Ni3ScSi2 [C2/m] | r²SCAN | number of electrons in occupied 3d states per Sc atom: 1.9 | mean energy of the filled scandium 3d states measured from the Fermi level: -2.42 eV | number of electrons in occupied 3d states per Ni atom: 8.9 | mean energy of the filled nickel 3d states measured from the Fermi level: -2.48 eV | number of electrons in occupied 3p states per Si atom: 3.2 | mean energy of the filled silicon 3p states measured from the Fermi level: -4.00 eV
BiSn4In15 [P4/mmm] | r²SCAN | N(EF) including spin-orbit coupling: 0.48 per eV per atom
IrFe2Zr3 [P4/mmm] | r²SCAN | N(EF) including spin-orbit coupling: 0.62 per eV per atom | cohesive energy per atom with spin-orbit coupling (SOC): 5.75 eV/atom
ZnIr2 [Cm] | r²SCAN | elastic stiffness constant C46: 19.7 GPa
InPt6Pd5 [Immm] | r²SCAN | Drude plasma frequency: 4.54 eV | Fermi velocity vF (rms): 3.02 ×10⁵ m/s | resistivity–mean free path product (ρλ): 8.73 ×10⁻¹⁶ Ω m² | lowest Drude plasma frequency: 4.33 eV | maximum Drude plasma frequency: 4.92 eV | resistivity scaling figure of merit ρλ for the best axis: 7.70 ×10⁻¹⁶ Ω m²
Ca5Si2O12S [Pnma] | r²SCAN | mean Ca Bader volume: 12.1 Å³ | mean Si Bader volume: 2.8 Å³ | mean S Bader volume: 3.5 Å³ | mean O Bader volume: 16.2 Å³
Ba2Y3S6 [C2/m] | r2SCAN+rVV10 | ħω_p (intraband, unscreened): 2.57 eV | smallest principal value of unscreened ħω_p: 2.41 eV | lowest plasmon frequency: 1.19 eV | transparency bandwidth above the plasmon resonance: 2.17 eV | percentage of solar radiation absorbed by an opaque slab: 75 % | visible light transmittance of a 10 nm film: 93 %
CuSrRb2Cl5 [Cmc21] | r2SCAN+rVV10 | n-type DOS effective mass: 0.46 m0 | effective density of states in the conduction band at room temperature: 7.8e+18 per cm³ | energy of the next conduction band above the lowest one: 0.50 eV | hole effective mass: 4.3 m0 | mh* (DOS): 5.6 m0 | 300 K effective density of valence-band states NV: 3.3e+20 per cm³
AgYCa2Se4 [P2/m] | r2SCAN + SOC | r²SCAN bandgap including SOC: 1.06 eV
Ba2Mg7H18 [P-1] | r²SCAN | formation energy per atom: -0.39 eV/atom
CaLaSb4 [Cmmm] | r2SCAN+rVV10 | mean atomic volume: 32.7 A^3/atom
BeSb2F12 [P1] | r2SCAN + SOC | valence-band spin splitting: 10 meV | conduction band spin-splitting energy: 0.00 meV
NbK7As4 [Pmn21] | r2SCAN+rVV10 | shear modulus: 6.7 GPa | Young's modulus E: 18.2 GPa | lateral contraction ratio ν: 0.35 | crystallographic density Dx: 2.91 g/cm³ | bulk modulus (K): 19.2 GPa | universal anisotropic index: 6.7
C22H14N4O4 [P-1] | r2SCAN+rVV10 | mean atomic volume: 10.1 A^3/atom; vs measured: volume 10.57 Å³/atom (133 K, diffraction)
Ba2CuGa3 [Pmm2] | r²SCAN | saturation magnetization: 0.048 T | spin polarization ratio at the Fermi level: -35 %
CrSc2B6 [Pbam] | r²SCAN | imaginary part of the interband dielectric function at 3 eV: 15 | imaginary part of the interband dielectric function at 5 eV: 8.1